Q: What does HSE06+D3 give for As2S2Se [R3m] (-1% isotropic strain within the (0001) plane)?
A: The lattice parameter along the a axis is 3.599 angstrom, the c is 27.77 angstrom, the mass per unit volume is 4.684 g/cm3, the average nearest-neighbour interatomic distance is 2.540 angstrom, the shortest center-to-vertex distance in the Se coordination polyhedron is 2.558 angstrom and the longest Se–X distance (X = first-shell neighbor) is 2.558 angstrom.

Q: What does hybrid DFT (HSE06) give for CaMgTi4O10 [Amm2] (+1% [001] uniaxial strain)?
A: The lattice parameter along the a axis is 11.41 angstrom, the lattice constant b is 3.713 angstrom, the c is 10.58 angstrom, the mass per unit volume is 3.083 g/cm3, the average nearest-neighbour interatomic distance is 1.834 angstrom and the shortest center-to-vertex distance in the O coordination polyhedron is 1.653 angstrom.

Q: What does r2SCAN+D3(BJ) give for C5H7N3O3 [P21/c] (under 6 GPa)?
A: The lattice parameter along the a axis is 3.487 angstrom, the c is 10.47 angstrom, the mass per unit volume is 1.963 g/cm3, the average nearest-neighbour interatomic distance is 1.174 angstrom, the shortest center-to-vertex distance in the H coordination polyhedron is 1.077 angstrom and the longest H–X distance (X = first-shell neighbor) is 1.085 angstrom.

Task: estimate the hybrid DFT (HSE06) result for Ba2BiSbO6 [R-3] (+1% isotropic strain within the (0001) plane).
Answer: lattice parameter along the a axis 6.128 angstrom, c 14.57 angstrom, mass per unit volume 7.372 g/cm3, average nearest-neighbour interatomic distance 2.191 angstrom and strain perpendicular to the (0001) plane -0.915 %
Experimentally, unstrained Ba2BiSbO6 (R-3) has a = 6.057, c = 14.781 Å (diffraction).